DFT results

hexagonal SrPt$_3$In$_2$ in P6/mmm by mBEEF → volume 20 Å³ per atom
monoclinic AuTe2S in Cm by vdW-DF3-opt2 → volume 26 Å³ per atom
monoclinic aluminum selenide (Al$_2$Se$_3$) in Cc, +1% (001) biaxial strain by HISS → volume 25 Å³ per atom; vs experiment: unstrained Al2Se3 (Cc): volume 24.63 Å³/atom (diffraction)
monoclinic CuScBiCrO$_6$ in Cm by PET-OMat-S (machine-learned potential) → volume 12 Å³ per atom
hexagonal CaYPd$_4$Al$_2$ in P$\bar{6}$m2 by DFT-PBEsol → volume 19 Å³ per atom
triclinic ordered Sn$_{0.25}$Ge$_{0.75}$O in P1, +2.25% (001) biaxial strain by DFT (LDA) → volume 16 Å³ per atom
orthorhombic BaPb$_3$S$_4$ in Cmmm by DFT-PBEsol → volume 27 Å³ per atom
K2CaCdSb2 in P-4m2 by AM05 → volume 34 Å³ per atom
rhombohedral Sc$_2$Zn$_3$Ge in R$\bar{3}$m by AM05 → volume 16 Å³ per atom
monoclinic KLa$_2$NbO$_6$ in C2/m, -2% (001) biaxial strain by DFT-HSE06 → volume 15 Å³ per atom
cubic indium phosphide in F$\bar{4}$3m, under uniaxial strain of +2.4% in the [110] direction by GFN1-xTB (tight binding) → volume 27 Å³ per atom; vs experiment: unstrained InP (F-43m): volume 25.03 Å³/atom (diffraction)
tetragonal LiMgAgTe$_2$ in I$\bar{4}$m2 by DFT (LDA) → volume 26 Å³ per atom
tetragonal silver aluminum selenide (AgAlSe$_2$) in P4$_2$/m by PBEsol+D3(BJ) (remark: doubtful: it relaxed to a cell whose proportions differ from the given one's by over 8%) → volume 25 Å³ per atom; vs experiment: AgAlSe2 (I-42d): volume 23.83 Å³/atom (diffraction)
monoclinic silica (SiO$_2$) in P2$_1$/c by DFT-PBEsol → volume 15 Å³ per atom; vs experiment: SiO2 (P3121): volume 12.56 Å³/atom (diffraction)
rhombohedral Lu$_2$AsBi in R$\bar{3}$m, +1.2% (0001) biaxial strain by DFT-r2SCAN → volume 26 Å³ per atom
hexagonal KZnAs in P6$_3$/mmc by GAM → volume 29 Å³ per atom; vs experiment: volume 26.43 Å³/atom (diffraction)
trigonal SrZnCdF$_6$ in P312, +1% (0001) biaxial strain by DFT-PBEsol → volume 15 Å³ per atom
Ta2NbRu in P4/mmm, -2.25% biaxial strain in the (100) plane by SCAN → volume 16 Å³ per atom
cubic RhGa$_3$ in Pm$\bar{3}$m by DFT-r2SCAN → volume 15 Å³ per atom; vs experiment: RhGa3 (Cmc21): volume 15.56 Å³/atom (diffraction)
tetragonal scheelite bismuth vanadate by DFT-r2SCAN → volume 13 Å³ per atom; vs experiment: BiVO4 (Pbcn): volume 13.44 Å³/atom (diffraction)
CsLiS in P4/nmm by r²SCAN+D3(BJ) → volume 26 Å³ per atom
trigonal ScIn$_2$N$_3$ in P3m1, -2% (0001) biaxial strain by PET-MAD-S 1.6 (machine-learned potential) → volume 15 Å³ per atom
orthorhombic Au$_3$Ag in Cmmm by optB88-vdW → volume 18 Å³ per atom
GdSnN in P4/nmm, at 0.5 GPa by DFT-r2SCAN → volume 22 Å³ per atom